Computed values

Formula  Space group  Theory  Volume [Å³ per atom]  expt.
alpha′-Ag3In  -  r2SCAN+rVV10  18.0  volume = 17.79 Å³/atom (diffraction)
SrScCrO4  Pnma  DFT-r2SCAN  11.7  -
AgI  P3221  r2SCAN+D4  30.7  AgI (P6mm): volume = 34.45 Å³/atom (diffraction)
cubic N1 Zn3 Zr3  #227  DFT-r2SCAN  15.7  -
monoclinic F6 N2 O8 S2 Si1  #12  rev-vdW-DF2  13.5  -
hexagonal C4 N5 Nb5 Sc4  #186  DFT-r2SCAN  11.2  -
cubic N4 Ti2 Zr1  #227  r2SCANh  11.6  -
BaSr3Zn4Sn19  R3c  r2SCAN+rVV10  31.6  -
orthorhombic Co1 P1 Ru1 S1  #31  DFT-r2SCAN  13.6  -
tetragonal chromous fluoride (CrF2)  #136  r2SCAN+U  13.9  CrF2 (P21/c): volume = 12.96 Å³/atom (diffraction)
hexagonal Au2 In3  #194  DFT-r2SCAN  23.2  -
hexagonal In1 Na4 Pt1  #194  DFT-r2SCAN  28.7  -